formula	symmetry	system	method	remark	result	experimental value
LaPt3	Pm-3m	(111) surface	r²SCAN	-	surface energy per unit area 1.30 J m-2	-
orthorhombic LiGaSe2 (lithium gallium selenide)	#33	-	r2SCAN+rVV10	-	density ρ 4.22 g/cm³; energy above the lowest-energy combination of other phases -73 meV/atom; cohesive energy (E_coh) 3.55 eV per atom	density = 4.24 g/cm³ (single crystal, calculated from X-ray cell)
HfO2: monoclinic HfO2 with 1 Mg and 1 O added, in charge state +2, structure a2a6f1	-	-	r²SCAN	-	energy change from the start -0.37 eV	-
rhombohedral HfNI (hafnium nitride iodide)	#166	-	rev-vdW-DF2	-	density ρ 8.56 g/cm³; energy above the lowest-energy combination of other phases 26 meV/atom	-
Zn-doped GaAs (10^17 cm⁻³) grown at 875 °C with an anion share of 0.45	-	-	r2SCAN	an upper limit	log10 of the compensating charge density in cm⁻³ 12	-
CaCN2	R-3m	(01-12) surface	r2SCAN+rVV10	-	surface energy per unit area 0.59 J m-2	-
orthorhombic intermetallic RhSn	#62	-	r²SCAN	-	average volume per atom 18.7 Å3/atom	RhSn (P213): volume = 16.92 Å³/atom (diffraction)
ZrO2: monoclinic ZrO2 with 2 Al and 1 O added, and 2 Zr removed, in charge state −1, structure 028a07	-	-	r²SCAN	-	energy change from the start -0.47 eV	-
TbAlCl6	R-3	-	r2SCAN+rVV10	4f levels left out	computed E_gap 4.43 eV	-
orthorhombic KAg3SnS4 (potassium silver tin sulfide)	#23	element: Ag, temperature: 600, vacancies: 0	PET-MAD, by classical dynamics	an upper limit	base-10 logarithm of the tracer self-diffusion coefficient of silver (or an upper bound on it) in the perfect lattice at 600 K, from molecular dynamics with a universal machine-learning potential -4.92 cm²/s; log ionic conductivity log₁₀ σ_Ag at 600 K, or its upper bound, from universal-potential MD simulations of the ideal crystal 0.41 S/cm	-
BeAl2O4	Pnma	-	r²SCAN	-	computed minimum direct energy gap 7.35 eV	band gap = 9.0 eV (approximate value)
tetragonal LaRu2Ge2 (lanthanum ruthenium germanide)	#139	-	r²SCAN	-	net magnetic moment μ 0.00 μ_B/atom	-
cubic Ba2FeNbO6 (barium iron niobate)	#225	-	r²SCAN	-	net magnetic moment μ 0.00 μ_B/atom	-
NbC on nitride planes Al·Al·Al·Al·Al·Al·Al·Al·Al·Al·Al on GaN at +0% strain, In in channel plane 2	-	-	PBEsol	planes in order from the GaN	sheet carrier concentration 19.9 10¹²/cm²; φ_b,mean 1.98 eV; minimum intralayer buckling δ_min of the nitride planes 0.56 Å; 2DEG depth 3.63 Å; intersubband energy separation ΔE 0.831 eV	-
cubic Au3TaTe4 (gold tantalum telluride)	#215	-	HSE06	-	computed E_gap 1.75 eV	-
hexagonal boron nitride	-	-	HSE06+D3	-	net magnetic moment μ 0.00 μ_B/atom	-